We ran N12 on CuAlO2 (I-42d) and found that its computed smallest direct gap is 0.251 eV.

We ran DFT-PBEsol on Cs₂PbHgCl₆ (Fm3̄m, no. 225) and found that its computed smallest direct gap is 2.151 eV.

We ran revM11 on Ta₄Ir₅Bi₅ (I4̄, no. 82) and found that its computed smallest direct gap is 5.747 eV.

When Cs₃RbOI₂ (Immm, no. 71) is calculated with AM05, the computed smallest direct gap is 0.990 eV.

When W2SSe2Te (P3m1) (+1.6% biaxial strain in the (0001) plane) is calculated with HSEsol, the computed smallest direct gap is 1.047 eV.

We ran evGW@r2SCAN on H2TeAsF5 (P21) (remark: doubtful: the cells may differ in a second way, such as a distortion that only some of them made, so their differences needn't come from the stated change) and found that its computed smallest direct gap is 7.251 eV.

We ran ωB97X on Rb₂AgAuCl₅F (Fmm2, no. 42) (cell parameters taken from Cs₂AgAuCl₅F) and found that its computed smallest direct gap is 6.615 eV.

We ran DSH on SrLaF₅ (P4/mmm, no. 123) and found that its computed smallest direct gap is 10.41 eV.

We ran B1WC on C₆H₈Al₂O₄ (P1̄, no. 2) and found that its computed smallest direct gap is 4.503 eV.

When C₃H₂₀N₄S₁₀ (Fmm2, no. 42) is calculated with PBE0, the computed smallest direct gap is 3.214 eV.

We ran B3LYP on Sr4Hf3O10 (I4/mmm) and found that its computed smallest direct gap is 5.878 eV.

We ran GW (G0W0 from r2SCAN) on RbZnInCl₆ (P312, no. 149) and found that its computed smallest direct gap is 6.538 eV.

When Ge₄Se₃Te (Pm, no. 6) (-0.8% [010] uniaxial strain) is calculated with evGW@r2SCAN, the computed smallest direct gap is 1.269 eV.

When La₂YCu₃O₆ (C2/m, no. 12) is calculated with DFT-HSE06, the computed smallest direct gap is 3.955 eV.

When C₂H₂N₂O (Pnma, no. 62) is calculated with HSE06+D3(BJ), the computed smallest direct gap is 5.373 eV and the hole mass (harmonic mean over directions) is 3.533 m_e.

We ran DFT-PBEsol on AgAlS₂ (P3m1, no. 156) (+1% [112̄0] uniaxial strain) and found that its computed smallest direct gap is 1.884 eV. When unstrained AgAlS2 (chalcopyrite, I-42d) is measured, the band gap is 3.13 eV.

When Ca₂Si₃O₈ (C2/m, no. 12) (+1% equibiaxial strain in (001), other strain components zero) is calculated with DFT-HSE06, the computed smallest direct gap is 6.496 eV, the median energy of the optical transitions is 14.68 eV, the energy relative to the unstrained cell is 2.015 meV/atom and the mean in-plane stress, positive in tension is 3.445 GPa.

When MgZnGa2Al2O8 (Imm2) (-1% biaxial strain in the (001) plane) is calculated with GW (G0W0 from r2SCAN), the computed smallest direct gap is 6.205 eV and the median energy of the optical transitions is 14.24 eV.

When Rb2LiAsF6 (Fm-3m) (-3.6% uniaxial strain along [001], other dimensions held) is calculated with M06-SX, the computed smallest direct gap is 6.974 eV.

When KB2AsO6 (R-3) (on the lattice of KB2SbO6) is calculated with DFT-HSE06, the computed smallest direct gap is 5.228 eV, the shear modulus (Hill average) is 41.00 GPa, the Young's modulus (Hill average) is 95.44 GPa, the elastic constant C11 is 221.0 GPa, the elastic constant C12 is 23.71 GPa and the elastic constant C13 is 7.86 GPa.

When HfSnS2Se2 (C2/m) is calculated with DFT-HSE06 (remark: doubtful), the computed smallest direct gap is 0.814 eV.

We ran DD-RSH-CAM on C₆H₁₂S₂ (P1̄, no. 2) and found that its computed smallest direct gap is 5.481 eV.

When C28H20N2O2S2 (P21/c) is calculated with HSE06+D3(BJ), the computed smallest direct gap is 1.959 eV.

When H-type La₂Si₂O₇ (P1̄, no. 2) (-1.5% [010] uniaxial strain) is calculated with DFT-HSE06, the computed smallest direct gap is 6.909 eV.

We ran DFT-HSE06 on Cs₂InBiBr₆ (Fm3̄m, no. 225) (+1% isotropic strain within the (001) plane) and found that its computed smallest direct gap is 1.469 eV, its hole mass (harmonic mean over directions) is 0.123 m_e, its energy relative to the unstrained cell is 0.938 meV/atom and its mean in-plane stress, positive in tension is 0.344 GPa.

When C₃H₁₂GaN (R3m, no. 160) (8 GPa) is calculated with rev-vdW-DF2, the computed smallest direct gap is 5.407 eV.

We ran DFT-HSE06 on PbCuSbTe₃ (P2₁/m, no. 11) (cell parameters taken from BaCuSbTe₃) and found that its computed smallest direct gap is 1.206 eV.

When KNaNb₂S₆ (Cm, no. 8) is calculated with DFT-r2SCAN, the computed smallest direct gap is 0.252 eV.

We ran DFT-PBEsol on β-TaNO (P21/c) (at 20 GPa) and found that its computed smallest direct gap is 1.981 eV. When TaNO (P21/c) at ambient pressure is measured, the smallest direct gap is 2.67 eV (powder, optical).

When Mg2PbHg4Se7 (R3m) (at 4 GPa) is calculated with SG4 (remark: doubtful: the gap is so narrow that the bands may be crossed or inverted), the computed smallest direct gap is 0.028 eV.

When Li₇TaO₆ (R3, no. 146) (+0.5% isotropic strain within the (101̄0) plane) is calculated with DD-r2SCANH, the computed smallest direct gap is 7.795 eV.

We ran DFT-HSE06 on tetragonal YNbO₄ (I4₁/a, no. 88) (-1% isotropic strain within the (001) plane) and found that its computed smallest direct gap is 5.690 eV and its median energy of the optical transitions is 9.925 eV. Experiment gives unstrained YNbO4 (monoclinic fergusonite, C2/c) a band gap of 4.56 eV (powder, 300 K, diffuse reflectance).